3R-MoS2 (space group R3m) / r²SCAN+rVV10 (remark: without LO-TO splitting) / maximum zone-center phonon frequency (no LO-TO splitting): 469 1/cm [lab value: MoS2 (P63/mmc): highest zone-centre phonon = 470 cm⁻¹ (300 K, infrared reflectivity)]
Ge3Te2Se (space group P3m1, trigonal) / r²SCAN+rVV10 / upper bound to the double-well depth of the polar distortion: 19.7 meV per atom / excess energy of the non-polar reference phase over the polar crystal: 19.7 meV per atom
CsNa3Li12Ge4O16 (space group I4/m, tetragonal), conduction electrons / r²SCAN+SOC / Seebeck coefficient S at T = 600 K and doping concentration 1e+18 cm⁻³: -495 μV K⁻¹ / Seebeck coefficient S at T = 600 K and doping concentration 1e+19 cm⁻³: -300 μV K⁻¹ / Seebeck coefficient S at T = 600 K and doping concentration 1e+20 cm⁻³: -125 μV K⁻¹
LaZnSbO (space group P4/nmm, tetragonal) / HSE06+SOC / ratio of a-axis electrical conductivity to relaxation time at 300 K without doping: 0.0016 ×10¹⁸ per Ω m s / ratio of a-axis electrical conductivity to relaxation time at 600 K without doping: 0.16 ×10¹⁸ per Ω m s / ratio of a-axis electrical conductivity to relaxation time at 900 K without doping: 0.99 ×10¹⁸ per Ω m s / intrinsic c-axis conductivity per unit relaxation time (σc/τ) at T = 300 K: 0.00014 ×10¹⁸ per Ω m s / intrinsic c-axis conductivity per unit relaxation time (σc/τ) at T = 600 K: 0.012 ×10¹⁸ per Ω m s / intrinsic c-axis conductivity per unit relaxation time (σc/τ) at T = 900 K: 0.058 ×10¹⁸ per Ω m s
LiTaO3 (space group R3m) / r2SCAN (remark: has imaginary modes) / min. phonon freq. (imag. as negative): -141 1/cm / maximum phonon wavenumber: 985 1/cm / frequency of the highest longitudinal optical (LO) mode at the Γ point: 902 1/cm
Ba2ZnAsP (space group Pmmn, orthorhombic) / r²SCAN and r²SCAN+rVV10 / ε(0): 20.4
ZrCoP (space group Pnma), holes / HSE06+SOC / Seebeck coefficient S at T = 300 K and doping concentration 1e+18 cm⁻³: -19 μV K⁻¹ / Seebeck coefficient S at T = 300 K and doping concentration 1e+19 cm⁻³: -18 μV K⁻¹ / Seebeck coefficient S at T = 300 K and doping concentration 1e+20 cm⁻³: -8 μV K⁻¹ / Seebeck coefficient S at T = 300 K and doping concentration 1e+21 cm⁻³: 55 μV K⁻¹
TlIO4 (space group I41/a), holes / r²SCAN+SOC / maximum power factor per unit relaxation time (PF/τ) at 300 K: 17 ×10¹⁰ W/(m K² s) / maximum power factor per unit relaxation time (PF/τ) at 600 K: 28 ×10¹⁰ W/(m K² s) / maximum power factor per unit relaxation time (PF/τ) at 900 K: 34 ×10¹⁰ W/(m K² s)